- Ruddlesden-Popper Ba$_{2}$ZrO$_{4}$ (space group I4/mmm, no. 139), Ce replacing Ba (CeBa), site fraction 1/10: HSE06 (remark: doubtful: the moment doesn't fit the electron count, so bands are partly filled on this k-mesh) calculated largest energy gap near the Fermi level 2.473 eV, calculated highest occupied to lowest unoccupied eigenvalue gap 0.000 eV, net spin magnetization integrated over the cell 1.25 Bohr magnetons, largest local spin magnetic moment μ$_{spin}$ 0.985 Bohr magnetons
- Na$_{2}$ScCrO$_{4}$ (space group P2/m, no. 10): HSE06 calculated largest energy gap near the Fermi level 4.305 eV, calculated highest occupied to lowest unoccupied eigenvalue gap 4.305 eV, largest local spin magnetic moment μ$_{spin}$ 2.647 Bohr magnetons
- ordered Sc$_{0.5}$In$_{0.5}$N (space group R3m, no. 160), C replacing N (CN) (site 2 of 8), site fraction 1/24: HSE06 (remark: doubtful: the k-mesh, or the interpolation on it, may be too coarse) calculated largest energy gap near the Fermi level 1.423 eV
- In$_{2}$BP$_{3}$ (space group I$\bar{4}$m2, no. 119), Zn replacing In (ZnIn), site fraction 1/10: mBJ (remark: doubtful: the moment doesn't fit the electron count, so bands are partly filled on this k-mesh) calculated largest energy gap near the Fermi level 0.915 eV, calculated highest occupied to lowest unoccupied eigenvalue gap 0.000 eV
- ZnAl2O4 spinel (space group Fd-3m), Co substituting for Zn, 1 in 4: r2SCAN+rVV10 calculated largest energy gap near the Fermi level 2.445 eV, calculated highest occupied to lowest unoccupied eigenvalue gap 2.445 eV
- nickel tungsten oxide (space group C2/m, no. 12), Ga replacing Ni (GaNi) (site 2 of 2), site fraction 1/4: PBEsol calculated largest energy gap near the Fermi level 0.833 eV, calculated highest occupied to lowest unoccupied eigenvalue gap 0.000 eV [lab value: undoped NiWO4 (wolframite, P2/c): band gap 2.97 eV]
- Mn$_{3}$ZnF$_{8}$ (space group C222, no. 21), neutral vacant F site (VF) (site 2 of 3), 36-site supercell: HSE06 (remark: not the ground state) calculated largest energy gap near the Fermi level 2.079 eV, calculated highest occupied to lowest unoccupied eigenvalue gap 1.230 eV, net spin magnetization integrated over the cell 44 Bohr magnetons, largest local spin magnetic moment μ$_{spin}$ 4.498 Bohr magnetons
- PbCl2 (space group Fm-3m), neutral Pb interstitial, 24-atom cell: DSH calculated largest energy gap near the Fermi level 2.099 eV, calculated highest occupied to lowest unoccupied eigenvalue gap 1.893 eV [lab value: PbCl2 (Pnma): band gap 4.86 eV (probably a direct gap, at an unstated temperature, from optical spectra, on microcrystals embedded in NaCl)]
- Y$_{3}$Sc$_{3}$In$_{2}$N$_{8}$ (space group P2/m, no. 10): LDA calculated largest energy gap near the Fermi level 0.665 eV, calculated highest occupied to lowest unoccupied eigenvalue gap 0.665 eV
- Sr$_{3}$AsClBr$_{2}$ (space group P4/mmm, no. 123), Se replacing Br (SeBr), site fraction 1/8: HSE06 calculated largest energy gap near the Fermi level 2.461 eV, calculated highest occupied to lowest unoccupied eigenvalue gap 0.000 eV
- Al5As2Sb3 (space group R3m), neutral Al vacancy (site 5 of 5), 40-atom cell: HSE06 (remark: doubtful: the moment doesn't fit the electron count, so bands are partly filled on this k-mesh) calculated largest energy gap near the Fermi level 0.401 eV, calculated highest occupied to lowest unoccupied eigenvalue gap 0.000 eV, net spin magnetization integrated over the cell 1.5 Bohr magnetons, largest local spin magnetic moment μ$_{spin}$ 0.334 Bohr magnetons
- Pb2Sn3HgS6 (space group P1), neutral S-on-Sn antisite (site 1 of 3), 36-atom cell: SCAN0 calculated largest energy gap near the Fermi level 1.396 eV, calculated highest occupied to lowest unoccupied eigenvalue gap 1.396 eV
- palladium(II) selenite, neutral vacant Se site (VSe) in a sheet, 40-site supercell: HSE06 calculated largest energy gap near the Fermi level 1.852 eV, calculated highest occupied to lowest unoccupied eigenvalue gap 1.852 eV, net spin magnetization integrated over the cell 2 Bohr magnetons, largest local spin magnetic moment μ$_{spin}$ 0.603 Bohr magnetons
- BaSbGaS$_{4}$ (space group P2$_{1}$/m, no. 11), Se replacing S (SeS) (site 1 of 3), site fraction 1/16: B3PW91 calculated largest energy gap near the Fermi level 3.189 eV, calculated highest occupied to lowest unoccupied eigenvalue gap 3.189 eV
- KNbO3 (space group P4mm), F substituting for O (next to 2 Nb), 1 in 24: AK13 calculated largest energy gap near the Fermi level 2.057 eV, calculated highest occupied to lowest unoccupied eigenvalue gap 0.000 eV
- Ba3VO5 (space group I4/mcm): HSE06 calculated largest energy gap near the Fermi level 2.315 eV, calculated highest occupied to lowest unoccupied eigenvalue gap 2.315 eV, largest local spin magnetic moment μ$_{spin}$ 0.770 Bohr magnetons
- H$_{4}$Pb$_{2}$CuO$_{4}$Cl$_{2}$ (space group P4mm, no. 99): MN15 calculated largest energy gap near the Fermi level 4.646 eV, calculated highest occupied to lowest unoccupied eigenvalue gap 4.646 eV, largest local spin magnetic moment μ$_{spin}$ 0.717 Bohr magnetons
- SnGe$_{2}$Si$_{4}$ (space group Cm, no. 8), Ga replacing Sn (GaSn) (next to 4 Si), site fraction 1/6: HSE06 calculated largest energy gap near the Fermi level 0.411 eV, calculated highest occupied to lowest unoccupied eigenvalue gap 0.000 eV
- LiTl2SbCl6 (space group C2/m): HSE06+SOC calculated largest energy gap near the Fermi level 3.563 eV, calculated highest occupied to lowest unoccupied eigenvalue gap 3.563 eV
- Mg$_{2}$InVO$_{6}$ (space group R3, no. 146), neutral vacant vanadium site (Va$_\text{V}$), 40-site supercell: r2SCAN+SOC calculated largest energy gap near the Fermi level 1.360 eV, calculated highest occupied to lowest unoccupied eigenvalue gap 0.423 eV
- AgHg$_{2}$InSe$_{4}$ (space group I$\bar{4}$2m, no. 121), neutral Se self-interstitial (Se$_\text{i}$), 32-site supercell: HSE06 calculated largest energy gap near the Fermi level 0.638 eV, calculated highest occupied to lowest unoccupied eigenvalue gap 0.638 eV
- Sr2CaP4 (space group Cc): HSE06 calculated largest energy gap near the Fermi level 1.559 eV, calculated highest occupied to lowest unoccupied eigenvalue gap 1.559 eV
- Cs$_{2}$MoCl$_{4}$Br$_{2}$ (space group I4/mmm, no. 139): r2SCANh (remark: doubtful) calculated largest energy gap near the Fermi level 1.111 eV
- CdHgTe2 (space group Pm), Al substituting for Hg (site 1 of 3), 1 in 6: HSE06 calculated largest energy gap near the Fermi level 0.530 eV, calculated highest occupied to lowest unoccupied eigenvalue gap 0.000 eV